Simulation summary

alpha-quartz silicon dioxide [P3₂21, No. 154], -1% isotropic strain within the (0001) plane by PET-OMAD-S (machine-learned potential) => average lattice thermal conductivity at room temperature 6.178 W m⁻¹ K⁻¹, lattice thermal conductivity perpendicular to the c axis at room temperature 4.570 W m⁻¹ K⁻¹, lattice thermal conductivity κL along c at room temperature 9.394 W m⁻¹ K⁻¹, average κL at room temperature (isotopically pure) 6.192 W m⁻¹ K⁻¹ [experiment: unstrained SiO2 (quartz, P3121): thermal conductivity = 7.7 W/(m K) (at Earth-surface temperature), thermal conductivity = 7.24 W/(m K) (single crystal, in the basal plane, 273 K), thermal conductivity = 11.6 W/(m K) (single crystal, along c, 273 K)]
ZnCdHg2Te4 [P-42m] by PET-OMAD-S+D3(BJ) (machine-learned potential) => average lattice thermal conductivity at room temperature 0.703 W m⁻¹ K⁻¹, lattice thermal conductivity perpendicular to the c axis at room temperature 0.763 W m⁻¹ K⁻¹, lattice thermal conductivity κL along c at room temperature 0.583 W m⁻¹ K⁻¹, average κL at room temperature (isotopically pure) 0.704 W m⁻¹ K⁻¹
C40 chromium disilicide [P6₂22, No. 180] by PET-OMat-S (machine-learned potential) => average lattice thermal conductivity at room temperature 19.98 W m⁻¹ K⁻¹, lattice thermal conductivity perpendicular to the c axis at room temperature 18.46 W m⁻¹ K⁻¹, lattice thermal conductivity κL along c at room temperature 23.03 W m⁻¹ K⁻¹, average κL at room temperature (isotopically pure) 20.77 W m⁻¹ K⁻¹ [experiment: thermal conductivity = 6 W/(m K) (ceramic, 298 K, pressed and sintered), thermal conductivity = 10.5 W/(m K) (single crystal, in the basal plane, 300 K, less the electrons' part), thermal conductivity = 14.5 W/(m K) (single crystal, along c, 300 K, less the electrons' part)]
Sc2InAl2N5 [R-3m], -2.4% biaxial strain in the (0001) plane by PET-MAD-S 1.6 (machine-learned potential) => average lattice thermal conductivity at room temperature 17.41 W m⁻¹ K⁻¹, lattice thermal conductivity perpendicular to the c axis at room temperature 19.86 W m⁻¹ K⁻¹, lattice thermal conductivity κL along c at room temperature 12.52 W m⁻¹ K⁻¹, average κL at room temperature (isotopically pure) 17.43 W m⁻¹ K⁻¹
SrCdC₂N₄ [P2/m, No. 10] by PET-OMAD-S (machine-learned potential) => average lattice thermal conductivity at room temperature 2.834 W m⁻¹ K⁻¹, average κL at room temperature (isotopically pure) 2.839 W m⁻¹ K⁻¹
Pb₃CaTe₄ [Cmmm, No. 65] by r2SCAN (remark: doubtful) => average lattice thermal conductivity at room temperature 1.022 W m⁻¹ K⁻¹, average κL at room temperature (isotopically pure) 1.024 W m⁻¹ K⁻¹
Ba₃GaN₃ [P6₃/m, No. 176] by PET-OMat-S+D3(BJ) (machine-learned potential) => average lattice thermal conductivity at room temperature 2.501 W m⁻¹ K⁻¹, lattice thermal conductivity perpendicular to the c axis at room temperature 1.978 W m⁻¹ K⁻¹, lattice thermal conductivity κL along c at room temperature 3.546 W m⁻¹ K⁻¹, average κL at room temperature (isotopically pure) 2.506 W m⁻¹ K⁻¹
AgInSTe [I2₁2₁2₁, No. 24] by PET-MAD-S 1.6 (machine-learned potential) => average lattice thermal conductivity at room temperature 0.395 W m⁻¹ K⁻¹, average κL at room temperature (isotopically pure) 0.395 W m⁻¹ K⁻¹